- Ti₂CoAl₈ (P4/mmm): SCAN average DOS within approximately ±0.4 eV of the Fermi level 0.438 states/eV per atom
- SnAs₄Se₇ (P3̄m1), fixed SnSb₄Se₇ cell: r2SCAN+rVV10 average DOS within approximately ±0.4 eV of the Fermi level 0.265 states/eV per atom
- Ba₂MgCdAu₄Zn₄ (C2/m), fixed Ba₂MgInAu₄Zn₄ cell: HSE06 average DOS within approximately ±0.4 eV of the Fermi level 0.390 states/eV per atom
- Zr2VMn (R-3m): HSE06 average DOS within approximately ±0.4 eV of the Fermi level 0.618 states/eV per atom, spin polarisation near the Fermi level -17.97 %, maximum spin magnetic moment on a single atom 4.482 μB
- SnGe₅P₆ (Cm), pressurized to 1.5 GPa: SCAN+rVV10 average DOS within approximately ±0.4 eV of the Fermi level 0.068 states/eV per atom
- InGeSb (P2₁3): TPSS average DOS within approximately ±0.4 eV of the Fermi level 0.591 states/eV per atom
- HfV2Rh9 (P-3m1), +0.8% biaxial strain in the (0001) plane: r2SCAN average DOS within approximately ±0.4 eV of the Fermi level 0.690 states/eV per atom, E_strained − E_unstrained 3.152 meV per atom, mean in-plane stress σ∥ (positive = tensile) 4.417 GPa
- NbWRu₆Si₄ (I4/mmm), pressurized to 6 GPa: PBEsol average DOS within approximately ±0.4 eV of the Fermi level 0.485 states/eV per atom
- YHf2Ir2 (Fmmm): r2SCAN average DOS within approximately ±0.4 eV of the Fermi level 0.754 states/eV per atom, Γ-point frequency of the computational cell's topmost phonon branch 200.4 cm^-1
- MgCuPtZn3 (Amm2): OFR2 average DOS within approximately ±0.4 eV of the Fermi level 0.354 states/eV per atom
- ScPdAgZn (Imm2): HSE12s average DOS within approximately ±0.4 eV of the Fermi level 0.448 states/eV per atom
- La6N4SeS (C2/m): r2SCAN average DOS within approximately ±0.4 eV of the Fermi level 0.251 states/eV per atom
- TiV₂SnS₈ (P2/m): PBEsol average DOS within approximately ±0.4 eV of the Fermi level 0.542 states/eV per atom, spin polarisation near the Fermi level 61.60 %, maximum spin magnetic moment on a single atom 0.996 μB
- NbTeS (P2/m): r2SCAN+D3(BJ) average DOS within approximately ±0.4 eV of the Fermi level 0.514 states/eV per atom, Γ-point frequency of the computational cell's topmost phonon branch 345.4 cm^-1, excess enthalpy over a mechanical mixture of P3̄m1 NbTe₂ and P3̄m1 NbS₂ -5.924 meV per atom
- Sn₃Ge₂Pb₇ (Cm): optPBE-vdW average DOS within approximately ±0.4 eV of the Fermi level 0.255 states/eV per atom
- MgZn2Ge3As6 (C2): optB86b-vdW average DOS within approximately ±0.4 eV of the Fermi level 0.131 states/eV per atom
- Co₂B (I4/mcm): TM average DOS within approximately ±0.4 eV of the Fermi level 0.867 states/eV per atom, spin polarisation near the Fermi level -51.32 %, maximum spin magnetic moment on a single atom 1.199 μB; vs measured: ordered moment = 0.8 μB (tetragonal CuAl2-type, for Co)
- CsVTe₂ (C2/c): PBEsol average DOS within approximately ±0.4 eV of the Fermi level 0.711 states/eV per atom, spin polarisation near the Fermi level -1.01 %, maximum spin magnetic moment on a single atom 0.553 μB
- Cu3SbTe4 (C2/m): MS0 average DOS within approximately ±0.4 eV of the Fermi level 0.404 states/eV per atom
- Zr₃Sc₃Ru₂Pd₄ (I4/mmm), +0.8% (110) biaxial strain: TM average DOS within approximately ±0.4 eV of the Fermi level 0.692 states/eV per atom
- NbO₂ (P6₃/mmc): rVV10 average DOS within approximately ±0.4 eV of the Fermi level 0.695 states/eV per atom
- Ti3In (Fmmm): r2SCAN+D3(BJ)-ATM (remark: doubtful: the average over energy may be far from the value at the Fermi level itself, and can even change the other way) average DOS within approximately ±0.4 eV of the Fermi level 0.998 states/eV per atom
- TiCoPtAl (F222): TM (remark: doubtful: the average over energy may be far from the value at the Fermi level itself, and can even change the other way) average DOS within approximately ±0.4 eV of the Fermi level 0.621 states/eV per atom
- Y6In2GaP3 (C2/m): r2SCAN average DOS within approximately ±0.4 eV of the Fermi level 0.439 states/eV per atom, polycrystalline shear modulus in the Voigt-Reuss-Hill approximation 37.63 GPa, polycrystalline Young's modulus (Hill) 94.76 GPa, Γ-point frequency of the computational cell's topmost phonon branch 308.6 cm^-1, excess enthalpy over a mechanical mixture of R3̄m Y₂InP and R3̄m Y₂GaP 11.17 meV per atom, Poisson's ratio (Voigt–Reuss–Hill average) 0.259
- Hf₃Ti₂SSe₉ (P3m1): r2SCAN+rVV10+SOC average DOS within approximately ±0.4 eV of the Fermi level 0.183 states/eV per atom
- CrO2 (Pa-3): HSE06 average DOS within approximately ±0.4 eV of the Fermi level 0.027 states/eV per atom, spin polarisation near the Fermi level 100 %, maximum spin magnetic moment on a single atom 2.504 μB
- TaCo₂B₂ (Fmmm): HSE06 average DOS within approximately ±0.4 eV of the Fermi level 0.308 states/eV per atom, Γ-point frequency of the computational cell's topmost phonon branch 645.2 cm^-1
- Ta2Al5Co (Cmmm): optB86b-vdW (remark: not the ground state) average DOS within approximately ±0.4 eV of the Fermi level 0.706 states/eV per atom, spin polarisation near the Fermi level -12.28 %, maximum spin magnetic moment on a single atom 1.572 μB
- Nb₃CoIr₂Al₆ (Cmmm): r2SCAN average DOS within approximately ±0.4 eV of the Fermi level 0.337 states/eV per atom, Γ-point frequency of the computational cell's topmost phonon branch 401.2 cm^-1
- YLu₃Zr₂P₆ (Amm2): r2SCAN+SOC average DOS within approximately ±0.4 eV of the Fermi level 0.254 states/eV per atom, excess enthalpy over a mechanical mixture of I4/mmm Y₂ZrP₃ and I4/mmm Lu₂ZrP₃ 3.965 meV per atom
- Ge₁₁C (P3m1): HSEsol average DOS within approximately ±0.4 eV of the Fermi level 0.056 states/eV per atom
- Ga₆N₂P₃As (P3m1), +3% (0001) biaxial strain: PBEsol+D3(BJ) average DOS within approximately ±0.4 eV of the Fermi level 0.060 states/eV per atom, E_strained − E_unstrained 18.49 meV per atom, mean in-plane stress σ∥ (positive = tensile) 5.532 GPa